Simulation summary

Formula, Symmetry, Case, measured, Method, Remark, Result
YAlO3, R-3c, -, -, HSE06, -, theoretical smallest direct gap 6.856 eV
rhombohedral potassium indium chloride (K3InCl6), #148, -, -, BLYP, doubtful, hole mass (harmonic mean over directions) 7.109 m_e
orthorhombic intermetallic Ta2VCo, #71, -, -, r2SCAN, doubtful, density 13.10 g/cm³; mean distance to the nearest neighbour 2.688 Å; mean distance from V to its 8 nearest neighbours 2.688 Å
TaNb3AsBi3, Pmm2, +2.4% uniaxial strain along [010], -, optB86b-vdW, -, density of states within about 0.2 eV of the Fermi level 0.314 states/eV per atom
CsCl-type MnRh, -, -, volume 14.20 Å³/atom (diffraction), LDA, -, volume 13.0 Å³ per atom
NbPt2, Immm, +3% uniaxial strain along [010], -, rMS-RPBEl, -, "density of states within about 0.2 eV of the Fermi level 0.510 states/eV per atom; mean Fermi velocity 6.539 10⁵ m/s; energy relative to the unstrained cell 10.20 meV/atom; uniaxial stress, positive in tension 7.197 GPa"
orthorhombic Al2AsBi, #21, -, -, PET-OMat-S (machine-learned potential), -, volume 28.0 Å³ per atom
SnSiO4, Cmmm, +3% shear strain between [001] and [010], -, rigid-ion Morse (force field), -, energy relative to the unstrained cell 1.077 meV/atom; shear stress 1.244 GPa
rhombohedral calcium mercury oxide (CaHgO2), #166, "uniaxial strain ∥ [11-20]: +4.5%, transverse dimensions constant", -, HSE06, -, mean distance to the nearest neighbour 2.084 Å; shortest distance from Ca to its first shell of neighbours 2.392 Å; longest distance from Ca to its first shell of neighbours 2.433 Å
trigonal cesium rubidium potassium arsenide (CsRb3K2As2), #156, "ε_[0001] = -2%, uniaxial", -, r2SCAN, -, mean transverse strain 0.362 %
monoclinic Sn4Se3S3, #10, -, -, LDA, doubtful: it includes the strain energy of another functional's geometry, formation energy -0.42 eV per atom
orthorhombic AcZn2PAs2N2, #42, -, -, PBEsol, doubtful: the cell and its end members may not have kept one structure, energy of mixing from AcZn2PN4 and AcZn2PAs4 in the I-42m structure 165.3 meV/atom
Zr4CdGa, I422, -1% uniaxial strain along [110], -, rev-vdW-DF2, -, theoretical band gap 0.00 eV
orthorhombic LaGaOSe2, #39, -, -, PBEsol, -, lowest optical phonon at the zone centre (negative if imaginary) -110.0 cm⁻¹
orthorhombic intermetallic Mo2Ru3Al2Rh, #38, -, -, r2SCAN+SOC, -, volume 14.2 Å³ per atom
CaTl2SnSe4, I-42m, -, -, BEEF-vdW, -, electron effective mass 0.59 electron masses
hexagonal intermetallic SrPtGa, #187, -, -, PBEsol, -, bulk modulus 66 GPa
hexagonal intermetallic YNi3Zn2, #191, -, -, PBEsol, -, volume 14.1 Å³ per atom
tetragonal intermetallic TaNi4, #87, -, -, HISS, without LO-TO splitting, highest zone-center phonon 254 cm⁻¹
tetragonal intermetallic Nb2Rh, #140, -, -, HSE06, -, density of states within about 0.2 eV of the Fermi level 0.621 states/eV per atom
orthorhombic dicobalt nitride (Co2N), #58, +0.8% isotropic strain within the (001) plane, unstrained Co2N (Pnnm): volume 9.52 Å³/atom (diffraction), PET-OMAD-S (machine-learned potential), -, volume 8.9 Å³ per atom
triclinic CdHg5S4Se2, #1, -, -, PET-OMat-S+D3(BJ) (machine-learned potential), -, formation energy -0.26 eV per atom
monoclinic mercury indium lead bromide (HgIn2PbBr4), #12, -, -, GW (G₀W₀@r2SCAN), -, theoretical smallest direct gap 2.603 eV
CoNiCuAl3, P3m1, "+1.6% biaxial strain in the (11-20) plane, other dimensions held", -, MS-PBEl, -, density of states within about 0.2 eV of the Fermi level 0.417 states/eV per atom